Computed values

Compound	Space group	Functional	Remark	V/N [Å3/atom]	experimental value
La₃LuSe₆	Pnnm, #58	BLYP	-	29.3	volume 26.68 Å³/atom (193 K, diffraction)
rock-salt TiC	-	optB86b-vdW	-	10.1	volume 10.13 Å³/atom (diffraction)
Cs₂CdSn₃Se₈	P2₁2₁2₁, #19	RPBE	it relaxed far from the starting structure	43.9	volume 33.44 Å³/atom (293 K, diffraction)
ilmenite-type NaBiO₃	-	LAK	-	14.4	volume 14.30 Å³/atom (diffraction)
InSb-I	-	GGA-PBEsol	-	34.6	volume 33.98 Å³/atom (diffraction)
B1 RbCl	-	HSE06	-	36.9	volume 35.60 Å³/atom (diffraction)
karrooite (MgTi2O5)	Cmcm	revPBE+D3	-	11.4	volume 11.37 Å³/atom (diffraction)
Mn4Nb2O9	P-3c1	r²SCAN	-	11.5	volume 11.77 Å³/atom (diffraction)
half-Heusler ZrCoSb	-	r²SCAN+D3	-	18.3	-
rock-salt YSb	Fm-3m	GGA-PBE	-	29.9	volume 29.28 Å³/atom (diffraction)
HfAu₃	Pmmn, #59	vdW-DF3-opt2	-	17.9	-
ordered GaSn₀.₅Ge₀.₅S₃	Fdd2, #43	vdW-DF3-opt2	-	23.6	volume 23.79 Å³/atom (298 K, diffraction)